| Formula | Symmetry | System | measured | Method | Result |
|---|---|---|---|---|---|
| rhombohedral Th2NbVN6 | R3 | - | - | r²SCAN | atomic volume 13 Å³ per atom |
| rhombohedral Cs3O(CN) | R3c | - | - | HSE | theoretical E_gap 2.2 eV |
| cubic RbRuO3 | Fd-3m | - | - | r²SCAN | mass density 5.47 g cm⁻³; energy above the convex hull of competing phases 70 meV/atom; cohesive energy Ec 4.43 eV per atom |
| tetragonal potassium chromate(V) (K3CrO4) | I-42m | - | - | r2SCAN+U | mass density 2.66 g cm⁻³; energy above the convex hull of competing phases 61 meV/atom |
| tetragonal cobaltous sulfide (CoS) | P4/nmm | - | CoS (P63/mmc): formation enthalpy = -20.2 kcal/mol, or -0.438 eV/atom (298 K) | r2SCAN+rVV10 | ΔHf -0.4 eV per atom |
| tetragonal CsAu2Sb | I4_1/amd | - | - | r²SCAN | mass density 6.89 g cm⁻³; cohesive energy Ec 2.89 eV per atom |
| K2Mn4GeTe3 | Amm2 | - | - | r2SCAN+rVV10 | ΔHf -0.6 eV per atom |
| Ni2Pd4CuZn | P4/mmm | - | - | r²SCAN | mass density 10.47 g cm⁻³; energy above the convex hull of competing phases 59 meV/atom; cohesive energy Ec 4.05 eV per atom; total DOS at the Fermi energy 0.67 per eV per atom |
| orthorhombic NaFe2PN4 | Pmn2_1 | - | - | r²SCAN | mass density 4.11 g cm⁻³; energy above the convex hull of competing phases 51 meV/atom; cohesive energy Ec 4.54 eV per atom |
| monoclinic V(OH)F | Cc | - | - | r²SCAN | mass density 3.61 g cm⁻³; energy above the convex hull of competing phases 179 meV/atom; cohesive energy Ec 4.73 eV per atom |
| triclinic K2P4S11 | P1 | - | - | DD-r2SCANH | theoretical E_gap 3.3 eV |
| orthorhombic ZrI2Cl | Pmmn | gap: HSE06, wavelength: 589, thickness: 500 | - | r2SCAN+rVV10 with independent particles and HSE06's gap | high-frequency dielectric constant ε∞ in the independent-particle approximation 7.66 |
| WC-type molybdenum mononitride | - | - | MoN (phase not stated): density = 9180 kg/m³ | GGA-PBE | mass density 8.97 g cm⁻³; cohesive energy Ec 6.10 eV per atom; total DOS at the Fermi energy 0.55 per eV per atom |
| rhombohedral magnesium dimolybdate (MgMo2O7) | R-3m | - | MgMo2O7 (P21/c): volume = 15.68 Å³/atom (diffraction) | r²SCAN | atomic volume 21 Å³ per atom |
| triclinic Mn2WF7 | P-1 | - | - | r2SCAN+U | maximum local magnetic moment 4.08 μB; magnetic polarization J 0.00 T; energy advantage of parallel spin alignment over the best alternative arrangement -15 meV per magnetic atom |
| hexagonal Tl3VCl5 | P6_3/mcm | - | - | r2SCAN+rVV10 | mass density 6.00 g cm⁻³; energy above the convex hull of competing phases 48 meV/atom; cohesive energy Ec 3.43 eV per atom |